Calculated properties

CuI(110) [F-43m] covered by MgTe<sub>2</sub>(100) [Pa-3] by r2SCAN+rVV10 with HSE06 band edges => valence offset (film less substrate) -0.106 eV, conduction offset (film less substrate) -0.920 eV
ZrMo<sub>2</sub>(100) [Fd-3m]/Cu<sub>3</sub>VSe<sub>4</sub>(100) [P-43m] interface by r2SCAN+rVV10 with HSE06 band edges (remark: this method failed a lab check: a barrier's change between two metals on one substrate) => electron barrier 0.579 eV, hole barrier 1.12 eV
F-43m ScPdSb(100) on Fm-3m Xe(100), fit 4 by r2SCAN+rVV10 with HSE06 band edges => valence offset (film less substrate) 5.40 eV, conduction offset (film less substrate) -1.17 eV
Mg(10-10) [P6<sub>3</sub>/mmc]/GdVO<sub>4</sub>(110) [I4<sub>1</sub>/amd] interface by r2SCAN+rVV10 with HSE06 band edges (remark: this method failed a lab check: a barrier's change between two metals on one substrate; 4f levels left out) => electron barrier 0.358 eV, hole barrier 4.10 eV
tetragonal ScZrN<sub>2</sub> in P4/mmm by r2SCAN => work of adhesion to Cu(111) by r2SCAN 1.61 J/m², wetting ratio with Cu(111) by r2SCAN 0.51
Ag(111) [Fm-3m]/CaH<sub>2</sub>(100) [Pnma] interface by r2SCAN+rVV10 with HSE06 band edges (remark: this method failed a lab check: a barrier's change between two metals on one substrate) => electron barrier 1.39 eV, hole barrier 2.74 eV
zinc-blende CdS by r2SCAN+rVV10 => volume 25 Å³ per atom [experiment: volume = 24.81 Å³/atom (diffraction)]
CdP<sub>2</sub>(100) [Pna2<sub>1</sub>] covered by BiAlO<sub>3</sub>(11-20) [R3c] by r2SCAN+rVV10 with HSE06 band edges => valence offset (film less substrate) -2.45 eV, conduction offset (film less substrate) -0.885 eV